Computed values

crystal	symmetry	system	method	remark	E$_f$ [eV per atom]	experiment
Pb3Zn4S5Se2	R3m	-	MACE-MPA-0 (machine-learned potential)	-	-0.56	-
ordered In$_{0.625}$Ga$_{0.375}$As	Pmm2, orthorhombic	ordering with Pmm2 symmetry, 54% of pairs unlike	SCAN+rVV10	doubtful: it includes the strain energy of another functional's geometry	-0.30	-
SrCaP4O8	Cm	-	MACE-MPA-0+D3(BJ) (machine-learned potential)	-	-2.18	-
ordered Cu$_2$Mg$_{0.5}$Hg$_{0.5}$SnSe$_2$Te$_2$	Amm2, orthorhombic	-	r2SCAN meta-GGA	-	-0.37	-
ZnCu$_2$IrSc$_4$	R$\bar{3}$m, rhombohedral	-	PET-OMAD-S (machine-learned potential)	-	-0.53	-
HgPdLa$_2$Sb$_2$O$_2$	P$\bar{4}$m2, tetragonal	-	HSE06 hybrid DFT	doubtful: it includes the strain energy of another functional's geometry	-1.86	-
zeta-V$_4$C$_3$	-	-	vdW-DF-cx	-	-0.57	-
Ag$_2$AuMg$_3$	P4/mmm, tetragonal	-	SevenNet-0 (machine-learned potential)	-	-0.37	-
Sn$_2$MoNb$_5$	P$\bar{4}$m2, tetragonal	-	r2SCAN meta-GGA	-	-0.21	-
Bi$_2$AgPd$_9$	P4/mmm, tetragonal	-	r²SCAN+SOC	-	-0.15	-
AgBaPO$_4$	P$\bar{4}$2c, tetragonal	-	DFT-LDA	doubtful: it includes the strain energy of another functional's geometry	-2.26	-
Ir$_3$Ta$_3$Ge$_2$Si	P$\bar{6}$2m, hexagonal	-	r²SCAN-L	doubtful: it includes the strain energy of another functional's geometry	-0.42	-
CaIn2PbCl6	R3	-	DFT-LDA	doubtful: it includes the strain energy of another functional's geometry	-1.46	-
CdUSr$_2$O$_6$	Fm$\bar{3}$m, cubic	-	MACE-MPA-0 (machine-learned potential)	-	-2.77	-
FeNi4PdSb	P4/mmm	-	optPBE-vdW	doubtful: it includes the strain energy of another functional's geometry	-0.03	-
Cd2ZnSe2Te	P3m1	-	DFT-LDA	-	-0.49	-
IrCs$_2$F$_5$	P4/mmm, tetragonal	-	r²SCAN+rVV10	-	-2.37	-
Sn$_2$PdBa	Pnma, orthorhombic	-	PET-OMAD-S (machine-learned potential)	-	-0.65	-
Zn$_3$Au$_2$Sc$_2$	C2/m, monoclinic	-	r²SCAN-L	doubtful: it includes the strain energy of another functional's geometry	-0.49	-
ZnPb$_4$Se$_2$Te$_3$	I4mm, tetragonal	-	r2SCAN meta-GGA	-	-0.46	-
MoLuO$_4$	I4$_1$/amd, tetragonal	-	r2SCAN meta-GGA	doubtful: it includes the strain energy of another functional's geometry	-2.78	-
PbZn$_2$Se$_4$	I$\bar{4}$2m, tetragonal	-	GGA-PBEsol	-	-0.39	-
ZnInI$_3$	C2/m, monoclinic	-	r²SCAN+rVV10	-	-0.82	-
Cu$_{12}$W	Im$\bar{3}$, cubic	-	optB88-vdW	doubtful: it includes the strain energy of another functional's geometry	0.29	-
SbInO$_3$	Cm, monoclinic	-	RPA@r²SCAN	-	-1.57	-
Ga$_4$PdCo$_2$Ir	R$\bar{3}$m, rhombohedral	-	DFT-LDA	doubtful: it includes the strain energy of another functional's geometry	-0.37	-
Ir$_3$Mo	Cmcm, orthorhombic	-	r2SCAN meta-GGA	-	-0.36	-
Co$_3$Mo	Pmmn, orthorhombic	-	SevenNet-0 (machine-learned potential)	-	-0.13	Co3Mo (P63/mmc): formation enthalpy -21.2 kJ/mol (298 K, solid-electrolyte emf data)
ordered WSi$_{1.5}$Ge$_{0.5}$	Amm2, orthorhombic	-	AM05	-	-0.37	-
Hf$_3$C$_2$	P$\bar{3}$m1, trigonal	-	OFR2	-	-0.93	-
NiPtIr$_2$	I$\bar{4}$m2, tetragonal	-	MACE-MPA-0 (machine-learned potential)	-	0.03	-
silver thioarsenate	I$\bar{4}$2m, tetragonal	-	PET-OMAD-S (machine-learned potential)	-	-0.07	-